* ordered In0.5Ga0.5S (R3m, No. 160), on the lattice of InGaSe2: PBE+D3(BJ) calculated minimum direct band gap 0.497 eV
* ordered Ga0.75Al0.25P0.5As0.5 (Cm, No. 8), +1.5% uniaxial strain along [001]: DFT (PBE) (remark: doubtful) mean high-frequency relative permittivity 11.45, directionally averaged long-wavelength refractive index 3.384
* PtHgIn (R3m): DFT (r2SCAN) crystal density 12.75 g/cm^3, mean nearest-neighbor separation 2.770 Å
* GeSc2Se2Te2, 2D sheet: DFT (PBEsol) (remark: doubtful) electron work function 4.63 eV
* K2CuAs (Cmcm, No. 63), at 4.5 GPa: r²SCAN+D3(BJ) (remark: doubtful) hole effective mass (harmonic mean over directions) 2.727 m0
* ordered Zr0.6Hf0.4S2 (I4/mmm, No. 139), at 1.5 GPa: DFT (PBEsol) calculated bandgap energy 0.00 eV
* BaAl2HfO6 (P4/mmm): PET-OMat-S (machine-learned potential) mean atomic volume 10.7 Å^3/atom
* NbAs (P-6m2): DFT (PBEsol) electronic density of states near the Fermi level (within about 0.2 eV) 0.209 states/eV per atom
* Cd3SnSe2Te2 (Pmmm), on the lattice of Pb3SnSe2Te2: DFT (PBE) electronic density of states near the Fermi level (within about 0.2 eV) 0.197 states/eV per atom
* natrite (soda ash), +1% biaxial strain in the (010) plane: DFT (PBE) mean atomic volume 12.1 Å^3/atom [measured: unstrained Na2CO3 (C2/m): volume = 11.52 Å³/atom (diffraction)]
* PtPb4 (Ccce, No. 68), on the lattice of PtSn4: rev-vdW-DF2 electronic density of states near the Fermi level (within about 0.2 eV) 0.382 states/eV per atom
* ZnWF6 (R-3, No. 148): DFT (PBE) crystal density 5.273 g/cm^3, mean nearest-neighbor separation 1.995 Å, a-axis lattice constant 5.280 Å, unit-cell parameter c 14.21 Å, average distance from the Zn site to its 6 nearest neighbors 2.068 Å
* VZrTiN3 (P3m1, No. 156): DFT (PBE) (remark: doubtful: it includes the strain energy of another functional's geometry) ΔE_f -1.63 eV/atom
* WReO6 (P4/mmm, No. 123): PW91 (remark: doubtful: it includes the strain energy of another functional's geometry) ΔE_f -1.94 eV/atom
* Ba2ZrPbO6 (P4/mmm), +1% biaxial strain in the (110) plane: DFT (PBE) mean atomic volume 15.8 Å^3/atom
* MgSnZn4O6 (P3m1, No. 156): DFT (PBE) (remark: doubtful: the gap is so narrow that the bands may be crossed or inverted) calculated minimum direct band gap 0.589 eV
* TaMo (R-3m, No. 166): rev-vdW-DF2 calculated bandgap energy 0.00 eV
* MnCo (Pm-3m, No. 221): DFT (LDA) net spin moment 1.96 Bohr magnetons per atom
* AgAuCuBi (P3m1, No. 156), on the lattice of AgAuCuSn: AM05 (remark: doubtful) average Fermi velocity 10.04 10⁵ m/s
* Hg2Sb2Te5 (P3m1, No. 156), P3m1 order with 29% unlike pairs: DFT (PBEsol) crystal density 8.105 g/cm^3, mean nearest-neighbor separation 3.002 Å, a-axis lattice constant 4.335 Å, unit-cell parameter c 32.30 Å
* WSSe (P-6m2), -3% biaxial strain in the (0001) plane: SevenNet-0+D3(BJ) (machine-learned potential) E_strained − E_unstrained 26.75 meV atom⁻¹, ⟨σ_∥⟩ (tension positive) -7.713 GPa
* HfGeO4 (I41/a), +2.25% shear strain between [100] and [001]: DFT (PBEsol) (remark: doubtful: the result may have an error that comes from the set-up or the analysis) conduction-band effective mass 0.74 m0
* TiCo (Pm-3m, No. 221): DFT (PBEsol) (remark: doubtful) net spin moment 0.37 Bohr magnetons per atom
* corundum-type titanium sesquioxide, +1% biaxial strain in the (0001) plane: GFN1-xTB (tight binding) calculated bandgap energy 0.00 eV [measured: unstrained Ti2O3 (corundum, R-3c): band gap = 0.2 eV (approximate, semiconducting phase below 390 K)]
* Zn2NCl (P3m1, No. 156): r²SCAN+D4 ΔE_f -0.46 eV/atom
* ordered In1.5Al0.5BN3 (Cm, No. 8), at 10 GPa: PBE0@PBE calculated bandgap energy 2.51 eV
* In2SeS (Pm), -3% uniaxial strain along [100], other dimensions held: PBE+D3(BJ) mean nearest-neighbor separation 2.552 Å, shortest center-to-vertex distance in the Se coordination polyhedron 2.630 Å, maximum distance from Se to its first-shell neighbors 2.637 Å
* Rh3Cu3Al2 (R-3m), at 8 GPa: DFT (PBE) mean atomic volume 13.0 Å^3/atom
* O3-NaRhO2: GW (G₀W₀@PBEsol) calculated bandgap energy 2.46 eV [measured: band gap = 1.8 eV (298 K, UV-vis diffuse reflectance)]
* PbIrAs2 (R3m, No. 160), at 4 GPa: PET-OMat-S (machine-learned potential) (remark: doubtful: it relaxed to a cell whose proportions differ from the given one's by over 8%) mean atomic volume 25.2 Å^3/atom
* PtZn (R-3m): MACE-MPA-0 (machine-learned potential) mean atomic volume 15.0 Å^3/atom [measured: PtZn (P4/mmm): volume = 14.40 Å³/atom (diffraction)]
* ordered ReSe0.5Te1.5 (P3m1, No. 156): DFT (PBEsol) (remark: doubtful: it includes the strain energy of another functional's geometry) ΔE_f 0.13 eV/atom